Computed values

With PET-OMAD-S (machine-learned potential), we obtain for Ba3Al2Si2 in No. 71 (+1.5% equibiaxial strain in (100)) a strain energy of 3.158 meV per atom and an avg. in-plane stress (+ = tension) of 1.067 GPa.

With HSE06 hybrid DFT, we obtain for a sheet of GaSe (gallium monoselenide) (with the lattice vectors of GaTe) a calculated E_g (direct) of 1.719 eV.

Calculations on HfZr3O8 in No. 12 (-4.5% axial strain in the [010] direction) with PBE0@PBE yield a calculated band gap of 6.19 eV.

Calculations on NbN in P63mc (at 3 GPa) with BLYP yield a N(E) within ~0.2 eV of E_F of 0.305 states/eV per atom and an average Fermi velocity of 3.205 10⁵ m/s.

Calculations on Sr2Tl2NP in No. 47 with LAK yield a N(E) within ~0.2 eV of E_F of 0.436 states/eV per atom.

Calculations on V2MoN3 in Immm (on the lattice of Ti2MoN3) with DFT (PBE) yield an average nearest-neighbor distance ⟨d_NN⟩ of 2.100 Å and an average nearest-neighbor distance at the 6-coordinate V site of 2.116 Å.

Calculations on rhombohedral ferric fluoride in No. 167 (sheared by +3.38% between the [11-20] and [1-100] axes) with r2SCANh yield a calculated band gap of 4.40 eV.

With RPBE, we obtain for AgInBi2 in Immm (remark: doubtful: it includes the strain energy of another functional's geometry) a ΔH_f of 0.11 eV atom⁻¹.

Calculations on BaMg2PAs in No. 99 with DFT (PBEsol) yield a mean atomic volume of 28.3 Å^3/atom.

With DFT (PBEsol), we obtain for Cs2GeCl3I3 in No. 160 a ΔH_f of -1.25 eV atom⁻¹.

With PET-MAD-S 1.6 (machine-learned potential), we obtain for AlB4As5 in No. 160 a lowest zone-center optical phonon frequency (negative if imaginary) of 71.67 cm^-1.

Calculations on TaRu2Ag in Fm-3m with SevenNet-l3i5 (machine-learned potential) yield a polycrystalline longitudinal sound velocity of 4.703 km/s, a S-wave velocity of the polycrystalline material of 1.724 km/s and a θ_D from elastic constants of 231.6 K.

Calculations on Ga2TeSe in No. 164 (+1.2% equibiaxial strain in (0001)) with PBE+D3(BJ) yield a strain energy of 2.054 meV per atom and an avg. in-plane stress (+ = tension) of 1.087 GPa.

Calculations on Al4Nb3C6 in No. 166 with DFT-LDA (remark: doubtful: it includes the strain energy of another functional's geometry) yield a ΔH_f of -0.29 eV atom⁻¹.

Calculations on InPS4 in I-4 (-1% biaxial strain in the (001) plane) with DFT (PBE) yield a mean atomic volume of 25.8 Å^3/atom. In the lab, unstrained InPS4 (I-4) shows a volume of 23.87 Å³/atom (diffraction).

Calculations on CdZn3SSe3 in No. 160 with DFT-LDA (remark: doubtful) yield an orientationally averaged electronic relative permittivity ε_r,∞ of 7.358 and a n_∞ (orientational average) of 2.712.